First-principles data

1. yttrium oxytelluride (Y2O2Te) (I4/mmm, #139): MACE-MPA-0 (machine-learned potential) mean atomic volume 19.3 Å3/atom
2. LiAgO (I4/mmm): SevenNet-0 (machine-learned potential) mean atomic volume 13.9 Å3/atom
3. vacancy-ordered double perovskite cesium hafnium chloride: PET-MAD-S 1.6 (machine-learned potential) mean atomic volume 31.8 Å3/atom
4. InGaAsSb (P3m1): DFT-PBE mean atomic volume 29.9 Å3/atom
5. ordered Ge0.9Si0.1 (Cm, #8): GFN1-xTB (tight binding) mean atomic volume 24.1 Å3/atom
6. zirconium silicate (ZrSiO4) (Pmc2_1, #26): rigid-ion Morse (force field) mean atomic volume 17.5 Å3/atom; vs experimental value: ZrSiO4 (I41/amd): volume 10.94 Å³/atom (diffraction)
7. ordered MgS0.5Se0.5 (R-3m, #166): MACE-MPA-0 (machine-learned potential) mean atomic volume 19.3 Å3/atom
8. Sc2InGaN4 (I4/mmm, #139): MACE-MPA-0 (machine-learned potential) mean atomic volume 11.5 Å3/atom